Calculated properties

Within PBE+D3(BJ), PbGeAs2 (space group R3m) is found to have an average volume per atom of 30.0 Å3/atom.
Within PBE+D3(BJ), anti-Ruddlesden–Popper Ca4Bi2O (+1.5% strain applied along the [001] axis) is found to have a ΔE vs. the undeformed cell of 1.406 meV per atom and a uniaxial stress (tension positive) of 1.118 GPa.
Li2MgMnPd4 (space group R-3m) (-1.2% biaxial strain in the (0001) plane) was studied in GGA-PBEsol, where its average volume per atom equals 13.7 Å3/atom.
Au2PtSn (space group Fm-3m) was studied in GGA-PBEsol, where its DOS within ~0.2 eV of EF equals 0.450 states/eV per atom and its mean magnitude of the group velocity on the Fermi surface equals 7.653 10⁵ m/s.
PbSrHfSnO6 (space group P4/mmm) was studied in revPBE, where its calculated lowest direct bandgap equals 2.586 eV.
Within GGA-PBE, Hg2ZnS3 (space group C2) is found to have a crystallographic density Dx of 6.147 g cm⁻³, a ⟨dNN⟩ of 2.376 Å, an a-axis length of 6.219 Å, a b of 5.127 Å, a c-axis lattice parameter of 9.597 Å and a lattice parameter β (conventional cell) of 96.51 deg.
LaIrSi3 (space group I4mm) ((110)-plane biaxial strain: -2.25%, cell clamped out of plane) was studied in AM05, where its DOS within ~0.2 eV of EF equals 0.319 states/eV per atom, its ΔE vs. the undeformed cell equals 19.41 meV per atom and its mean in-plane stress (negative in compression) equals -8.143 GPa.
Within r²SCAN, Ta7NbC2N2 (space group Pm) (biaxially strained by -1.2% in the (010) plane) is found to have an a-axis length of 4.841 Å, a b of 3.129 Å, a c-axis lattice parameter of 10.63 Å, a crystallographic density Dx of 14.56 g cm⁻³, a ⟨dNN⟩ of 2.154 Å and a shortest C–X distance (X in the first shell) of 2.159 Å.
Within PET-OMat-S (machine-learned potential), Ta2NbN3 (space group P-6m2) (remark: without LO-TO splitting) is found to have a highest-frequency Γ mode without LO–TO splitting of 552 cm^-1.
Within WC, a two-dimensional structure of Mg2PBr (remark: doubtful) is found to have an EA of 3.41 eV.
CuSbF4 (space group R-3m) was studied in TPSS (remark: doubtful), where its hole effective mass mh* harmonically averaged over directions equals 6.555 m0.
Within GGA-PBEsol, ZrTi3NbN5 (space group I4mm) (-1.2% biaxial strain in the (001) plane) (remark: doubtful) is found to have a ΔE vs. the undeformed cell of 7.117 meV per atom.
Within GGA-PBE, Cr3Si-type Ta3Si is found to have an average volume per atom of 16.8 Å3/atom.
Ti3Co3Ge2Si (space group P-62m) was studied in GGA-PBEsol, where its calculated band-gap energy equals 0.00 eV.
SrHfCO (space group R3m) (biaxially strained by -0.8% in the (0001) plane) was studied in GGA-PBEsol, where its average volume per atom equals 14.6 Å3/atom.
Bi2Se (space group P-3m1) was studied in GGA-PBEsol (remark: doubtful), where its DOS within ~0.4 eV of EF equals 0.436 states/eV per atom.
alpha-alane (AlH3) (+1% strain applied along the [0001] axis) was studied in GGA-PBE, where its average volume per atom equals 8.6 Å3/atom. Experimentally, unstrained AlH3 (Pnnm) has a volume of 9.52 Å³/atom (293 K, diffraction).
ZrTi2N3 (space group I4/mmm) (-4.5% uniaxial strain along [100]) was studied in MACE-MPA-0 (machine-learned potential), where its average volume per atom equals 10.5 Å3/atom.
A two-dimensional structure of HfPtSe2Te2 was studied in LDA, where its DOS within ~0.2 eV of EF equals 0.190 states/eV per atom.
Ti2WMoTe8 (space group P-6m2) was studied in optB88-vdW, where its DOS within ~0.4 eV of EF equals 0.408 states/eV per atom.
SrPbCrNbO6 (space group F-43m) was studied in GGA-PBE, where its average volume per atom equals 12.6 Å3/atom.
Within rVV10, CdSnO2 (space group Cmc2_1) is found to have a calculated band-gap energy of 0.27 eV.
VNb2CN2 (space group C2) was studied in GGA-PBEsol, where its average volume per atom equals 10.1 Å3/atom.
fluorite-type CoSi2 (biaxially strained by +2.4% in the (001) plane) was studied in WC, where its calculated band-gap energy equals 0.00 eV.